Calculated properties

Formula	Symmetry	Theory	Bulk modulus [GPa]	expt.
Y6In3O2	I4/mmm, No. 139	PBEsol	72	-
La6Sn3N2	I4/mmm, No. 139	MACE-MPA-0 (machine-learned potential)	45	-
Tl2SnSe3	P-1	PET-OMAD-S (machine-learned potential)	19	-
BaMoO4	I4_1/amd, No. 141	PET-MAD-S 1.6 (machine-learned potential)	58	BaMoO4 (scheelite, I41/a): bulk modulus = 56 GPa (high-pressure synchrotron powder X-ray diffraction)